First-principles data

With LDA, we obtain for ilmenite-type magnesium metastannate (R-3, #148) a cell parameter a of 5.234 Å, a lattice parameter c of 13.94 Å, a crystallographic density D_x of 5.757 g/cm3 and an average nearest-neighbour interatomic distance of 2.028 Å. As measured, MgSnO3 (R-3) has a = 5.234 Å (rhombohedral).

Calculations on orthorhombic Ba4 Mn3 O12 Ti1 (Cmmm, #65) with PBE+U yield a cell parameter a of 8.006 Å, a b lattice parameter of 15.83 Å and a lattice parameter c of 4.041 Å.

With PBEsol, we obtain for quartz (silica) (P3221, #154) a cell parameter a of 4.951 Å, a lattice parameter c of 5.452 Å, a crystallographic density D_x of 2.586 g/cm3 and an average nearest-neighbour interatomic distance of 1.630 Å. Experiment gives SiO2 (P3221) a = 4.91, c = 5.4 Å (α-quartz) and a density of 2.65 g/cm³ (α-quartz (low quartz)).

With PBEsol, we obtain for α-tellurium dioxide (P41212, #92) a cell parameter a of 4.821 Å, a lattice parameter c of 7.447 Å, a crystallographic density D_x of 6.125 g/cm3 and a longest O–X distance (X = first-shell neighbor) of 2.132 Å. Experiment gives TeO2 (P41212) a = 4.812, c = 7.616 Å (diffraction) and a density of 5.9 g/cm³ (paratellurite, single crystal, 293 K).

With PBEsol, we obtain for NaMnO2 (P2/c) (-2.4% biaxial strain in the (010) plane) a cell parameter a of 2.765 Å, a b lattice parameter of 6.384 Å, a lattice parameter c of 5.406 Å, a crystallographic density D_x of 4.442 g/cm3, an average nearest-neighbour interatomic distance of 2.007 Å and a minimum distance from Na to its nearest neighbors of 2.326 Å. Experiment gives unstrained NaMnO2 (β, Pmmn) a density of 4.2 g/cm³.

Calculations on monoclinic Cl8 Cs1 Rb1 (Pc, #7) (+0.75% isotropic strain within the (100) plane) with PBE yield a cell parameter a of 9.339 Å, a b lattice parameter of 7.630 Å, a crystallographic density D_x of 2.430 g/cm3, an average nearest-neighbour interatomic distance of 2.487 Å, a minimum distance from Cs to its nearest neighbors of 3.496 Å and a lattice strain Δd/d_0 of the (100) planes of -0.948 %.

With PBEsol, we obtain for rhombohedral Co8 Ge1 Si7 (R3, #146) a cell parameter a of 6.229 Å, a lattice parameter c of 15.31 Å, a crystallographic density D_x of 7.171 g/cm3 and an average nearest-neighbour interatomic distance of 2.300 Å.

With PBEsol, we obtain for GeSi3C4 (P3m1) a cell parameter a of 3.114 Å, a lattice parameter c of 10.20 Å, a crystallographic density D_x of 3.973 g/cm3, an average nearest-neighbour interatomic distance of 1.894 Å, a minimum distance from Ge to its nearest neighbors of 1.931 Å and a longest Ge–X distance (X = first-shell neighbor) of 1.990 Å.

Calculations on rhombohedral B4 Ga1 N3 P2 (R3m, #160) (+1% isotropic strain within the (0001) plane) with PBEsol yield a cell parameter a of 2.990 Å, a lattice parameter c of 36.63 Å, a crystallographic density D_x of 3.810 g/cm3, an average nearest-neighbour interatomic distance of 1.674 Å, a minimum distance from Ga to its nearest neighbors of 1.889 Å and a longest Ga–X distance (X = first-shell neighbor) of 1.889 Å.

With PBEsol, we obtain for SiGeN2O (P21) (-1% biaxial strain in the (100) plane) a cell parameter a of 5.391 Å, a b lattice parameter of 4.938 Å, a lattice parameter c of 5.336 Å, a crystallographic density D_x of 3.779 g/cm3, an average nearest-neighbour interatomic distance of 1.696 Å and a minimum distance from N to its nearest neighbors of 1.723 Å.

Calculations on HfTi3Si8 (Amm2) with PBE yield a cell parameter a of 7.196 Å, a b lattice parameter of 3.585 Å, a lattice parameter c of 13.84 Å, a crystallographic density D_x of 5.085 g/cm3 and an average nearest-neighbour interatomic distance of 2.514 Å.

With r2SCAN, we obtain for Ge2PbC3 (P3m1) (-0.75% uniaxial strain along [0001]) a cell parameter a of 3.399 Å, a lattice parameter c of 8.603 Å, a crystallographic density D_x of 7.495 g/cm3, an average nearest-neighbour interatomic distance of 1.907 Å, a minimum distance from Ge to its nearest neighbors of 2.056 Å and a longest Ge–X distance (X = first-shell neighbor) of 2.083 Å.

Calculations on orthorhombic Mo1 O6 W1 (Imma, #74) (+1% isotropic strain within the (100) plane) with r2SCAN yield a cell parameter a of 7.477 Å, a b lattice parameter of 7.562 Å, a lattice parameter c of 8.120 Å, a crystallographic density D_x of 5.437 g/cm3, an average nearest-neighbour interatomic distance of 1.815 Å and a minimum distance from Mo to its nearest neighbors of 1.717 Å.

With PBEsol, we obtain for sinoite (disilicon dinitride oxide) (P = 4 GPa) a cell parameter a of 8.840 Å, a b lattice parameter of 5.442 Å, a lattice parameter c of 4.816 Å, a crystallographic density D_x of 2.872 g/cm3, an average nearest-neighbour interatomic distance of 1.664 Å and a minimum distance from O to its nearest neighbors of 1.628 Å. In experiments on Si2N2O (Cmc21), a = 8.871, b = 5.491, c = 4.85 Å (diffraction, on the paper's own axes). In experiments on Si2N2O (sinoite, Cmc21) at ambient pressure, the density is 2.84 g/cm³.

Calculations on orthorhombic Nb1 W3 (Cmmm, #65) (+1.5% isotropic strain within the (001) plane) with PBEsol yield a cell parameter a of 3.222 Å, a b lattice parameter of 4.556 Å, a lattice parameter c of 8.898 Å, a crystallographic density D_x of 16.39 g/cm3, an average nearest-neighbour interatomic distance of 2.728 Å and a minimum distance from Nb to its nearest neighbors of 2.785 Å.

Calculations on rhombohedral Pb1 Se2 Sn1 (R-3m, #166) with PBE yield a cell parameter a of 4.341 Å, a lattice parameter c of 21.28 Å, a crystallographic density D_x of 6.939 g/cm3 and an average nearest-neighbour interatomic distance of 3.055 Å.